DFT results

With AM05, we obtain for LiI in Fm-3m a ΔEf of -1.17 eV atom⁻¹. Experiment gives LiI (Fm-3m) a formation enthalpy of -270.41 kJ/mol (298.15 K).

With r2SCAN-L, we obtain for K3Cu3Th2S7 in Cmcm a computed band gap of 1.55 eV. Experiment gives K3Cu3Th2S7 (Cmcm) an optical gap of 2.49 eV (at an unstated temperature, by optical spectroscopy).

Calculations on livingstonite (HgSb4S8) with GGA-PBEsol yield an optical dielectric constant of 13.2. In experiments on it, the electronic permittivity is 7 (livingstonite, 295 K).

Calculations on bertrandite Be4Si2O7(OH)2 with revPBE+D3 yield a C33 of 225 GPa, a C44 of 93.2 GPa and a C66 of 62.2 GPa.

Calculations on ErPdBi in F-43m with rev-vdW-DF2 (remark: 4f levels left out) yield a computed band gap of 0.00 eV.

Calculations on NaI in Fm-3m with PBE0 yield an optical dielectric constant of 3.13. Experimentally, NaI (Fm-3m) has an electronic permittivity of 2.96 (squared refractive index extrapolated from visible to infinite wavelength).

With DFT-LDA, we obtain for β-CdP2 a unit-cell parameter a of 5.220 angstrom and a lattice constant c of 19.492 angstrom. Experiment gives it a = 5.29, c = 19.74 Å (tetragonal, ZnP2 type).

With vdW-DF3-opt2, we obtain for TlTaS3 in Pnma a unit-cell parameter a of 9.196 angstrom, a b-axis lattice constant of 3.494 angstrom and a lattice constant c of 14.248 angstrom. Experiment gives it a = 9.228, b = 3.503, c = 14.209 Å (diffraction, on the paper's own axes).

Calculations on rhombohedral TiF3 in R-3c with rev-vdW-DF2 yield a ΔEf of -3.44 eV atom⁻¹. In experiments on it, the formation enthalpy is -1435.5 kJ/mol (298.15 K).

Calculations on hcp Tc (single point on the r2SCAN geometry) with RPA yield a bulk modulus of 310 GPa. Experimentally, it has a bulk modulus of 281 GPa (hcp, polycrystal, 298 K).

With AM05, we obtain for B2 RuAl in Pm-3m a unit-cell parameter a of 2.974 angstrom. Experiment gives RuAl (Pm-3m) a = 2.992 Å (diffraction).

Calculations on BaH2 in Pnma with SCAN yield a unit-cell parameter a of 6.793 angstrom, a b-axis lattice constant of 4.138 angstrom and a lattice constant c of 7.856 angstrom. In experiments on it, a = 6.792, b = 4.168, c = 7.858 Å (diffraction, on the paper's own axes).

Calculations on hcp Hf in P63/mmc with revTPSS yield an average volume per atom of 21.7 A^3/atom. Experimentally, Hf (P63/mmc) has a volume of 22.38 Å³/atom (diffraction).

Calculations on CrOCl in Pmmn with GGA-PBE yield a unit-cell parameter a of 3.186 angstrom, a b-axis lattice constant of 3.890 angstrom and a lattice constant c of 8.745 angstrom. In the lab, it shows a = 3.179 Å (on the paper's own axes).

Calculations on rock-salt RbF in Fm-3m with r2SCAN+D3 yield a C33 of 70.1 GPa, a C44 of 8.9 GPa and a C66 of 8.9 GPa. As measured, it has a C44 of 9.1 GPa (rock salt, single crystal).

Calculations on B2 TiRu in Pm-3m with r²SCAN yield an average volume per atom of 14.5 A^3/atom. As measured, TiRu (Pm-3m) has a volume of 14.42 Å³/atom (diffraction).